Simulation summary

Sn2CdCa (space group P4/mmm, tetragonal) by RPBE → density of states within about 0.2 eV of the Fermi energy 0.402 states/eV per atom
ordered Sc0.5In0.5N (space group P3m1, trigonal), ε_biax = +0.75% in the (0001) plane by B3LYP → computed energy band gap 2.93 eV
Fe3Co4Ni2Si3 (space group P-3m1) by optB88-vdW → total magnetic moment per atom 1.08 Bohr magnetons per atom
Al4NiRu (space group I4/mmm, tetragonal), ε_biax = -1% in the (001) plane by DFT (PBEsol) → unit-cell parameter a 5.869 Å, unit-cell edge length c 5.436 Å, mass per unit volume 4.747 g/cm^3, average nearest-neighbor distance ⟨dNN⟩ 2.481 Å, shortest center-to-vertex distance in the Ni coordination polyhedron 2.481 Å, maximum first-shell Ni–neighbour separation r_max 2.718 Å
TiZrHfPb3O9 (space group P3m1, trigonal), ε_biax = +2% in the (0001) plane by DFT (PBEsol) → conduction-band effective mass 0.51 m₀
Bi2O2Se (space group I4/mmm, tetragonal) by DFT (PBEsol) (remark: without LO-TO splitting) → highest phonon wavenumber at q = 0 (without LO–TO splitting) 433 cm^-1
GaSc4YN6 (space group Cmmm, orthorhombic) by r²SCAN+rVV10 → mean atomic volume 11.7 Å^3/atom
SnCdO2 (space group P4/mmm, tetragonal) by RPBE → E_f -0.86 eV atom⁻¹
ordered GeS0.5Se0.5 (space group R-3m, rhombohedral) by DFT (PBEsol) → E_f -0.25 eV atom⁻¹
CoCdB2 (space group Amm2), at 7.5 GPa by DFT (PBEsol) → maximum first-shell Cd–neighbour separation r_max 2.919 Å, dilatation ΔV/V -4.753 %
V3NbS4Se4 (space group P3m1, trigonal) by DFT-LDA → total magnetic moment per atom 0.16 Bohr magnetons per atom
orthorhombic MnLiO2, ε_biax = +0.5% in the (010) plane by DFT (PBEsol) → total magnetic moment per atom 0.00 Bohr magnetons per atom
Sn2Co2CuAg3 (space group Pm, monoclinic), cell parameters taken from Ag3CuPd2Sn2 by vdW-DF-cx → density of states within about 0.2 eV of the Fermi energy 0.845 states/eV per atom, electron spin polarization in an energy window around EF -42.85 %, maximum local spin moment 1.036 μB
FeSi-type CoSi by GFN1-xTB (tight binding) → G_Hill 74.06 GPa, Hill-averaged Young's modulus 197.2 GPa, elastic constant C11 316.3 GPa, elastic constant C12 134.2 GPa, elastic constant C44 64.49 GPa, polycrystalline Poisson's ratio ν (Hill average) 0.331 [observed: C11 = 345.3 GPa (single crystal, 300 K), C12 = 133.2 GPa (single crystal, 6.5 K, sound velocities), C44 = 118.5 GPa (single crystal, 6.5 K, sound velocities)]
ScNi2 (space group Fd-3m) by DFT (PBE) → density of states within about 0.2 eV of the Fermi energy 0.778 states/eV per atom
Mo2WTa (space group P2/m, monoclinic) by PET-MAD-S 1.6 (machine-learned potential) → mean atomic volume 16.3 Å^3/atom
ZnPbSeTe (space group R3m, rhombohedral) by PBE+D3(BJ) (remark: without LO-TO splitting) → highest phonon wavenumber at q = 0 (without LO–TO splitting) 216 cm^-1
HfO2 (space group Pca21), +2% biaxial strain in the (001) plane by DFT (PBEsol) → static dielectric constant ε0 23.8 [observed: HfO2 (orthorhombic ferroelectric, Pca21): static permittivity = 30 (approximate value, polycrystalline film)]
β-Mg3As2 (space group P-3m1, trigonal) by DFT (PBEsol) → mean atomic volume 21.4 Å^3/atom [observed: Mg3As2 (Pn-3m): volume = 22.70 Å³/atom (diffraction)]
SnGeN2 (space group Ima2) by DFT (PBEsol) → maximum first-shell N–neighbour separation r_max 1.900 Å
Fe2PtNi2 (space group Cm), -1.5% biaxial strain in the (001) plane by DFT (PBEsol) → density of states within about 0.2 eV of the Fermi energy 0.906 states/eV per atom, electron spin polarization in an energy window around EF -51.85 %, maximum local spin moment 2.627 μB, strain-induced change in total energy 5.553 meV per atom, average in-plane stress (σxx + σyy)/2 (tensile > 0) -5.089 GPa
ReAsF (space group P-6m2, hexagonal), 1 GPa by PBE+D3(BJ) → dilatation ΔV/V -1.268 %
BiSb3SeTe5 (space group Imm2, orthorhombic), ε_biax = +1.5% in the (001) plane by PET-OMAD-S (machine-learned potential) → mean atomic volume 30.6 Å^3/atom
NiAs-type MoN (space group P6_3/mmc, hexagonal), uniaxial strain ε = -4.5% along [1-100] by DFT (PBE) → unit-cell parameter a 2.773 Å, unit-cell edge length c 5.739 Å, mass per unit volume 9.287 g/cm^3, average nearest-neighbor distance ⟨dNN⟩ 2.159 Å, shortest center-to-vertex distance in the Mo coordination polyhedron 2.159 Å, maximum first-shell Mo–neighbour separation r_max 2.173 Å [observed: unstrained MoN (hexagonal): density = 9.18 g/cm³ (theoretical density)]